Calculated properties

LC-ωPBE predicts that tetragonal CrSrLi2O4 in I-42m has a V/N of 11.7 Å³ per atom.
r2SCAN meta-GGA predicts that orthorhombic Zn3SSeTe in Imm2 (+1.5% uniaxial strain along [010]) has a conduction-band effective mass of 0.14 m₀.
DFT (PBEsol) predicts that KNa2P in Pmmn (remark: without LO-TO splitting) has a highest phonon wavenumber at q = 0 (without LO–TO splitting) of 230 1/cm.
SCAN predicts that Li4CuBr5 in R3m has a m_h* (harmonic average over directions) of 1.306 m₀.
mTASK predicts that cubic yttrium disilicate (Y2Si2O7) in Fd-3m has a conduction-band effective mass of 1.41 m₀.
optPBE-vdW predicts that rhombohedral Cd6BeTe7 in R3 has a computed min. direct gap of 0.779 eV.
HSE06 hybrid DFT predicts that hexagonal Ir2B3 in P6_3/mmc (on the lattice of Co2B3) has a computed bandgap of 0.00 eV.
DFT (PBEsol) gives Ca3Sc2O6 in I4/mmm a heat of formation of -3.18 eV/atom.
PET-MAD-S 1.6 (machine-learned potential) gives orthorhombic ordered Ir2Si0.5Ge0.5 in Pmn2_1 (+1.8% shear strain between [100] and [001]) a strain-induced change in total energy of 1.567 meV atom⁻¹ and a shear stress τ of 1.987 GPa.
BEEF-vdW gives trigonal PtHfS3Te in P3m1 a V/N of 25.2 Å³ per atom.
When Lu2O2Se (P-3m1) is measured, a = 3.741 Å (single crystal, 100 K, single-crystal X-ray diffraction). DFT (PBEsol) gives trigonal lutetium oxyselenide (Lu2O2Se) in P-3m1 a mass density of 9.640 g/cm³, a mean nearest-neighbour (NN) spacing of 2.349 Å, an a of 3.716 Å, a c-axis lattice parameter of 6.639 Å and an average nearest-neighbor distance at the 4-coordinate Lu site of 2.218 Å.
PET-OMat-S+D3(BJ) (machine-learned potential) predicts that monoclinic CuAuRb2Te2 in C2/m has a lowest optical phonon frequency at Γ (imaginary shown as negative) of 16.55 1/cm.